Computed values

According to hybrid DFT (HSE06), orthorhombic Cd₅Se₄Te (Imm2, orthorhombic) has a calculated smallest direct gap of 1.313 eV. In the lab, CdSe0.8Te0.2 (alloy, P63mc) shows a band gap of 1.56 eV (film, optical absorption).

At the DFT (PBEsol) level, monoclinic La₂TaAsO₈ (Cm, monoclinic) (ε_biax = -3% in the (001) plane, all other strains zero) shows a calculated smallest direct gap of 3.144 eV.

According to PW91, tetragonal SZO (P4mm, tetragonal) has a calculated smallest direct gap of 3.676 eV.

At the HSE06@PBE level, orthorhombic WMoO₆ (Pmm2, orthorhombic) ((001) plane strained biaxially by -1.2%) shows a calculated smallest direct gap of 2.401 eV.

At the HSE03 level, a sheet of InSbSeTe₂ shows a calculated smallest direct gap of 1.025 eV.

According to HSE06@PBE, orthorhombic Mg₂ZnSe₂S (Cmc2₁, orthorhombic) has a calculated smallest direct gap of 3.489 eV.

According to hybrid DFT (HSE06), trigonal Al₂NP (P3m1, trigonal) has a calculated smallest direct gap of 0.246 eV.

According to GW (G0W0 from PBE), Al2AsSb (P-4m2) has a calculated smallest direct gap of 1.390 eV.

According to DFT (PBEsol), monoclinic yttrium oxyorthogermanate (C2/c, monoclinic) ((100) plane strained biaxially by +2.4%) has a calculated smallest direct gap of 4.069 eV.

At the HSE06@PBE level, tetragonal Na₂Mg₂CS (P4mm, tetragonal) (ε_biax = +1.5% in the (001) plane, all other strains zero) shows a calculated smallest direct gap of 1.522 eV.

According to HSE06@PBE, trigonal Mg₂ZnO₃ (P3̄m1, trigonal) (-1.6% axial strain in the [0001] direction) has a calculated smallest direct gap of 5.237 eV.

According to vdW-DF-C09, WMo3S7Se (P3m1) (+2% biaxial strain in the (0001) plane, other dimensions held) has a calculated smallest direct gap of 1.062 eV.

According to hybrid DFT (HSE06), monoclinic SnSi₂O₆ (C2, monoclinic) has a calculated smallest direct gap of 5.432 eV.

At the DFT (PBE) level, hexagonal Li₈GeO₆ (P6₃cm, hexagonal) shows a calculated smallest direct gap of 3.698 eV.

According to HSEsol, zincblende gallium(III) arsenide has a calculated smallest direct gap of 0.903 eV. Experiment gives it a band gap of 1.43 eV (sphalerite, at Γ).

According to revPBE+D3(BJ), orthorhombic indium(III) oxide (Pnma, orthorhombic) has a calculated smallest direct gap of 0.470 eV. In experiments on In2O3 (Ia-3), the band gap is 2.6 eV.